DFT results

CoNiGeSi(010) surface (Pmn2$_{1}$), 5.3 Å slab
functional: r²SCAN
density of electronic states g(E) within roughly 0.2 eV on either side of the Fermi level: 0.987 states/eV per atom

Fe2Co (Fmmm), (100) surface, 7.1 Å film
functional: GGA-PBE
average nearest-neighbor distance: 2.391 angstrom
extent of the slab's atomic coordinates along the surface normal: 5.603 angstrom
minimum nearest-neighbour distance: 2.368 angstrom

Ga4Sb3P (P-43m), Te substituting for Sb, 16.7% Te
functional: GGA-PBE
remark: doubtful
density of electronic states g(E) within roughly 0.4 eV on either side of the Fermi level: 0.202 states/eV per atom

Ba$_{2}$Ti$_{2}$S$_{5}$O (I4/mmm)
functional: BLYP
density of electronic states g(E) within roughly 0.4 eV on either side of the Fermi level: 0.296 states/eV per atom

Hf2S2SeTe (Pm), sheet, 2 layers
functional: rev-vdW-DF2
density of electronic states g(E) within roughly 0.2 eV on either side of the Fermi level: 0.141 states/eV per atom

silver thioaluminate (AgAlS$_{2}$) (P3m1)
functional: GGA-PBE
computed smallest valence-to-conduction band gap at the same k-point: 1.974 eV
experiment: AgAlS2 (I-42d): band gap = 3.13 eV (single crystal, room-temperature gap)

Cs$_{4}$Au$_{7}$Sn$_{2}$ (R$\bar{3}$m)
functional: LAK
density of electronic states g(E) within roughly 0.4 eV on either side of the Fermi level: 0.260 states/eV per atom

ordered Ga$_{0.5}$Al$_{0.5}$N(11$\bar{2}$0) surface (P3m1), 6.3 Å slab
functional: HSE06@PBE
IP: 6.7 eV

ordered Cd$_{0.5}$Mg$_{0.5}$S (P3m1), neutral Cd vacancy ($\mathrm{V_{Cd}}$), 36 atoms per supercell, pure elements as reference
functional: GGA-PBE
defect formation energy: 4.2 eV

Heusler ScCu$_{2}$In (Fm$\bar{3}$m), Pb incorporated on the In sublattice ($\mathrm{Pb_{In}}$), 1 out of 8
functional: r²SCAN
remark: doubtful
substitution energy E$_{sub}$: 0.6 eV

Li$_{2}$Mo$_{6}$P$_{3}$Cl$_{3}$ (Pm), neutral antisite Cl on the Mo sublattice ($\mathrm{Cl_{Mo}}$) (site 2 of 6), 28 atoms per supercell, pure elements as reference
functional: PBE+D3(BJ)
defect formation energy: 1.4 eV

ordered MoSSe$_{0.5}$Te$_{0.5}$ (P3m1)
functional: PBE+D3(BJ)
lattice parameter a: 3.259 angstrom
c-axis lattice parameter: 12.62 angstrom

YTh$_{3}$P$_{8}$ (Pm), As incorporated on the P sublattice ($\mathrm{As_{P}}$) (site 7 of 8), 1 out of 16
functional: r²SCAN
lattice parameter a: 7.079 angstrom
unit-cell parameter b: 3.825 angstrom
c-axis lattice parameter: 9.528 angstrom
average bond length at the dopant site (7 nearest neighbors): 2.978 angstrom
volumetric strain based on volume per atom: 0.643 %

GaNbO4 (Cmmm), (010) surface, 13.4 Å film
functional: GGA-PBE
remark: doubtful: it includes the strain energy of another functional's geometry
E$_{surf}$: 0.1 J/m²

fluorite calcium difluoride(111) surface, 12.7 Å slab
functional: WC
E$_{vac}$ − E$_{CBM}$: 1.4 eV

Ti$_{2}$CN(110) surface (P4/mmm), 4.3 Å slab
functional: GGA-PBE
average nearest-neighbor distance: 2.077 angstrom
extent of the slab's atomic coordinates along the surface normal: 2.234 angstrom
minimum nearest-neighbour distance: 2.043 angstrom

LaCuSbO (P4/nmm), (100) surface, 6.1 Å film
functional: GGA-PBE
E$_{surf}$: 0.6 J/m²

CsKPtCl$_{3}$Br$_{3}$(11$\bar{2}$0) surface (R3m), 3.7 Å slab
functional: GGA-PBE
IP: 6.5 eV

MnTiI6 (R3)
functional: rev-vdW-DF2
maximum local spin moment: 4.193 Bohr magnetons

TiAl (P-6m2), neutral N interstitial, 36-atom cell, Ti-rich
functional: PET-OMat-S (machine-learned potential)
defect formation energy: -1.6 eV

GeAsSe (Pnna), atomically thin sheet, layer number N = 1
functional: r2SCAN+D3(BJ)
cleavage energy E$_{cl}$: 0.3 J/m²

In$_{3}$Al$_{2}$BP$_{3}$Sb$_{3}$ (P31m)
functional: GGA-PBEsol
mean atomic volume: 25 Å^3/atom

ordered Ti$_{0.5}$Zr$_{0.5}$N (P4/mmm)
functional: r²SCAN
density of electronic states g(E) within roughly 0.4 eV on either side of the Fermi level: 0.422 states/eV per atom

ordered AlP$_{0.2}$As$_{0.8}$ (I$\bar{4}$m2), Pb incorporated on the Al sublattice ($\mathrm{Pb_{Al}}$) (site 3 of 3), 1 out of 25
functional: GGA-PBE
remark: doubtful: the moment doesn't fit the electron count, so bands are partly filled on this k-mesh
total magnetic moment per cell: 0.796 Bohr magnetons
maximum local spin moment: 0.080 Bohr magnetons